First-principles data

Q: What does vdW-DF2 give for half-Heusler GdPdBi (remark: in its own antiferromagnetic order)?
A: The magnetic moment is 0.00 μ_B/atom.

Task: estimate the r2SCAN+D4 result for CsErZnTe3 (space group Cmcm).
Answer: average volume per atom 35.7 A^3/atom
Measurements on CsErZnTe3 (Cmcm) find a volume of 35.01 Å³/atom (153 K, diffraction).

Q: What does vdW-DF-cx give for calcium zinc oxysulfide (CaZnOS) (space group P63mc)?
A: The unit cell dimension a is 3.737 Å and the lattice parameter c is 11.277 Å.
In the lab, it shows a = 3.757, c = 11.404 Å.

Q: What does revTPSS give for wulfenite (lead molybdenum oxide) (space group I41/a) (remark: without LO-TO splitting)?
A: The highest Γ-point phonon frequency is 857 1/cm.
Experimentally, PbMoO4 (I41/a) has a highest zone-centre phonon of 866 cm⁻¹ (powder, Raman).

Q: What does r2SCAN+rVV10 give for Li3BO3 (space group P21/c)?
A: The average volume per atom is 8.5 A^3/atom.
Measurements on Li3BO3 (P21/c) find a volume of 8.74 Å³/atom (diffraction).

Q: What does DFT-LDA give for LiIO3 (space group P63)?
A: The average volume per atom is 12.0 A^3/atom.
In experiments on LiIO3 (P63), the volume is 13.44 Å³/atom (diffraction).

Task: estimate the DFT-LDA result for LaVO4 (space group P21/c).
Answer: average volume per atom 13.2 A^3/atom
Measurements on it find a volume of 13.90 Å³/atom (293 K, diffraction).

Task: estimate the GLLB-SC result for Ba2GaSe4 (space group P21/c) (on the r2SCAN+rVV10 structure).
Answer: calculated band gap 2.22 eV
In experiments on it, the band gap is 1.63 eV (UV/vis/NIR diffuse reflectance).